First-principles data

| Compound | Symmetry | Functional | Compression modulus [GPa] | expt. |
|---|---|---|---|---|
| Zr2TaC2N | I4/mmm | DFT (PBEsol) | 273 | - |
| Sr2NiZnN | P4/mmm | MACE-MPA-0 (machine-learned potential) | 47 | - |
| ordered MoGe0.25Sn0.75 | P-6m2 | DFT (PBEsol) | 164 | - |
| ordered Ta0.5Nb0.5SiAs | P4mm | DFT (PBEsol) | 170 | - |
| NiAgCu2 | I-4m2 | MACE-MPA-0 (machine-learned potential) | 131 | - |
| CoNi2Cu | R-3m | DFT (PBEsol) | 216 | - |
| NiAgIn | F-43m | hybrid DFT (HSE06) | 87 | - |
| PbZnBr2I2 | C2/m | MACE-MPA-0+D3(BJ) (machine-learned potential) | 17 | - |
| Ti3Mn3IrRh2Sn3 | Imm2 | PET-OMat-S (machine-learned potential) | 185 | - |
| ordered VSi0.5Ge0.5 | P21 | DFT (PBEsol) | 181 | - |
| Ti3Zn2NiInAl2 | Amm2 | DFT (PBEsol) | 125 | - |
| AlVO4 | C2/m | DFT (PBEsol) | 159 | - |
| Li2ScBiTe4 | P2/m | rev-vdW-DF2 | 36 | - |
| ordered Mg0.25Zn0.25Cd0.5S0.25Te0.75 | Pm | DFT (PBEsol) | 45 | - |
| LaPdAgGa2 | I-4m2 | DFT (PBEsol) | 96 | - |
| TaB2 | R-3m | DFT (r2SCAN) | 264 | TaB2 (AlB2-type hexagonal, P6/mmm): bulk modulus 336.3 GPa (powder, equation of state from high-pressure X-ray diffraction) |
| NaCaP | P-62m | PET-OMAD-S (machine-learned potential) | 43 | - |
| InGa4P5 | R3m | DFT (PBEsol) | 80 | - |
| MgCdZnSe3 | R3m | DFT (PBEsol) | 53 | - |
| VMo5Ni2 | P-4m2 | PET-OMat-S (machine-learned potential) | 227 | - |
| Li2InRhO4 | P2/m | SevenNet-0 (machine-learned potential) | 103 | - |
| ordered Hg0.25Mg0.75Se0.75Te0.25 | P3m1 | PET-OMat-S (machine-learned potential) | 41 | - |
| Rb4PdPtSe4 | C2/m | DFT (PBEsol) | 30 | - |
| CaNiZnAl2 | I4mm | DFT (PBEsol) | 77 | - |